DFT results

Crystal  Symmetry  measured  Method  Remark  net magnetization [μ_B/atom]
HgTiO3 (mercury titanate)  R-3c  -  r2SCAN+U  -  0.00
NaBaZrSbO6  P4/nmm  -  r²SCAN  -  0.00
Dy2O2(CN2)  P-3m1  -  r²SCAN  4f moments left out  0.00
La7Ni16  I-42m  -  r²SCAN  -  0.00
Ta3Nb5GaGe7As8  Pm  -  r²SCAN  -  0.00
Na3Ba2Th3F18  Im-3m  -  r2SCAN+rVV10  -  0.00
Sr7Zr(BO3)6  R-3  -  r²SCAN  -  0.00
Ni13Si3  Im-3m  -  r²SCAN  -  0.27
Fe3B2  P4/mbm  -  r²SCAN  -  1.44
Ca4SnAs4  P21  -  r2SCAN+rVV10  -  0.00
SrGa2Te4  I422  -  r2SCAN+rVV10  -  0.00
NbNi2Te2  Pnma  -  r2SCAN+rVV10  -  0.00
Fe3Ga4  C2/m  net moment = 0.643 μB/atom (at a low temperature, from the saturation magnetisation, on a single crystal)  r²SCAN  -  0.00
Na2Pd6SiH  Fm-3m  -  r²SCAN  -  0.00
yavapaiite-type BaHf(PO4)2  -  -  r²SCAN  -  0.00
Ba5(AsO4)3F  P6_3/m  -  r²SCAN  -  0.00
Co3Ir5  Amm2  -  r²SCAN  -  1.03
Zn3TeS2  Cc  -  r2SCAN+rVV10  -  0.00
Cs4Zr9N12  P-3  -  r2SCAN+rVV10  -  0.00
FeNi2B  Pnma  -  r²SCAN  -  0.82
Li4PtAg3AuSn3  P3m1  -  r²SCAN  -  0.00
SrCu11Cd6AlGe5Te24  P1  -  r²SCAN  -  0.00
orthorhombic BaCu2Se2  -  -  r²SCAN  -  0.00
pyrochlore cadmium pyroantimonate  -  -  r²SCAN  -  0.00